{"compound": "orthorhombic silica", "space_group": "Fdd2, no. 43", "method": "DFT (r2SCAN)", "largest squared coupling factor of the longitudinal thickness mode [%]": 0.7, "piezoelectric charge coefficient d33 along the direction of its maximum [pC/N]": 2.0, "e33,max [C m⁻²]": 0.13, "highest e31,f of a substrate-clamped film [C m⁻²]": 0.15, "highest longitudinal piezoelectric g constant [mV m/N]": 53.0, "maximum energy harvesting figure of merit e31,f²/ε [GPa]": 0.6}
{"compound": "cubic KO₃W", "space_group": "Pm3̄m, no. 221", "method": "DFT (r2SCAN)", "minimum plasma frequency over polarization directions [eV]": 5.32, "second-highest principal plasma energy divided by the highest": 1, "total solar absorptance of a smooth, flat surface [%]": 26, "luminous transmittance in daylight (10 nm film) [%]": 95, "plasmonic quality factor −ε1/ε2 at 633 nm": 7.78, "optical reflectivity at a wavelength of 633 nm [%]": 90}
{"compound": "monoclinic ordered Ba₀.₅Ca₀.₅N₂", "space_group": "C2/m, no. 12", "method": "DFT (r2SCAN)", "formation energy [eV per atom]": -0.63}
{"compound": "monoclinic CdCu₂Se₃SiTe", "space_group": "Cm, no. 8", "method": "r²SCAN+rVV10", "shear modulus G [GPa]": 25, "Young's modulus of elasticity [GPa]": 66}
{"compound": "monoclinic La₂O₄", "space_group": "C2/m, no. 12", "system": "temperature: 300", "method": "Boltzmann equation in PET-MAD, on a structure that the potential relaxed and DFT didn't", "average κL at 300 K (MLIP, BTE) [W m⁻¹ K⁻¹]": 8.87, "MLIP-BTE lattice thermal conductivity κL in the best-conducting direction at 300 K [W m⁻¹ K⁻¹]": 10.39, "LTC in the most thermally resistive direction at 300 K from the phonon Boltzmann equation with MLIP force constants [W m⁻¹ K⁻¹]": 6.41, "lattice thermal conductivity anisotropy ratio κ_max/κ_min at 300 K (BTE, machine-learned potential)": 1.62, "average isotopically pure lattice thermal conductivity at 300 K (BTE, machine-learning potential) [W m⁻¹ K⁻¹]": 8.88, "MLIP-BTE average phonon linewidth normalized by frequency at 300 K [%]": 2.02}
{"compound": "trigonal Mg₃NSc₂", "space_group": "P3̄m1, no. 164", "method": "DFT (r2SCAN)", "bulk modulus B0 [GPa]": 63}
{"compound": "triclinic ordered Ge₀.₆₂₅Si₀.₃₇₅S₂", "space_group": "P1, no. 1", "system": "(001) surface", "method": "r²SCAN+rVV10", "E_surf [J/m2]": 0.14}
{"compound": "cubic Hg₂OSc₂", "space_group": "Fd3̄m, no. 227", "system": "(211) surface", "method": "DFT (PBEsol)", "E_surf [J/m2]": 0.98}
{"compound": "hexagonal ordered WSe₀.₅S₁.₅", "space_group": "P6̄m2, no. 187", "method": "r²SCAN+D4", "formation energy [eV per atom]": -0.83}
{"compound": "ZnGaGeN3", "space_group": "P21", "system": "temperature: 300", "method": "hybrid DFT (HSE06)", "c-axis κl at T = 300 K obtained by solving the BTE at the HSE06 level [W m⁻¹ K⁻¹]": 74.48}
{"compound": "antiperovskite Co3SnC", "space_group": "Pm-3m", "method": "r²SCAN, at 300 K with vibrations", "equilibrium volume at 300 K (r2SCAN + phonons) [Å³/atom]": 11.33}
{"compound": "alumotantite (aluminum tantalate)", "system": "temperature: 300", "method": "DFT (r2SCAN)", "κL along the highest-κ direction at 300 K (r2SCAN, BTE) [W m⁻¹ K⁻¹]": 14.02, "r2SCAN-BTE orientationally averaged lattice thermal conductivity at 300 K in the isotopically pure limit [W m⁻¹ K⁻¹]": 11.23, "4-phonon to total scattering rate ratio for heat-carrying modes (phonon BTE, r2SCAN, 300 K) [%]": 4.7, "phonon mean-free-path at a normalised accumulated thermal conductivity of 0.5 at 300 K (Peierls–Boltzmann equation, r²SCAN) [nm]": 48.3, "BTE-calculated LTC along the a axis at 300 K using r2SCAN [W m⁻¹ K⁻¹]": 14.02, "r2SCAN lattice thermal conductivity κL in the b direction at 300 K from the phonon Boltzmann equation [W m⁻¹ K⁻¹]": 6.91, "measured": "AlTaO4 (C2/m): thermal conductivity = 3.9 W/(m K) (polycrystal, 94.5% dense, 298 K, laser flash with DSC heat capacity)"}
{"compound": "Sc4GeS3", "space_group": "I4/mmm", "method": "DFT (r2SCAN)", "formation energy [eV per atom]": -1.86}
{"compound": "TiP2O7", "space_group": "Fdd2", "method": "r²SCAN+rVV10", "V/N [Å³/atom]": 12.6}
{"compound": "hexagonal Ge₃MgMnO₈", "space_group": "P6₃mc, no. 186", "system": "(0001) surface", "method": "r²SCAN+U", "remark": "may be polar", "E_surf [J/m2]": 0.90}
{"compound": "Mo5Si2As", "space_group": "I4/mcm", "method": "DFT (r2SCAN)", "density [g/cm3]": 8.71, "energy relative to competing phases [meV/atom]": 155, "atomisation energy per atom [eV per atom]": 5.25, "DOS at EF [per eV per atom]": 0.77}